Calculations on AlB2-type CrB2 [P6/mmm] with DFT-PBEsol yield a bulk modulus of 271 GPa. As measured, it has a bulk modulus of 230 GPa (powder, high-pressure X-ray diffraction).
Calculations on W2B3 [Imm2] (-0.5% biaxial strain in the (100) plane) with SevenNet-0 (machine-learned potential) yield a volume of 9.9 Å³/atom.
With hybrid DFT (HSE06), we obtain for Ba3Sr2ZnO6 [C2] a computed smallest direct gap of 4.193 eV.
Calculations on Bi4As2Se3 [P-3m1] with GLLB-SC yield a computed smallest direct gap of 0.788 eV.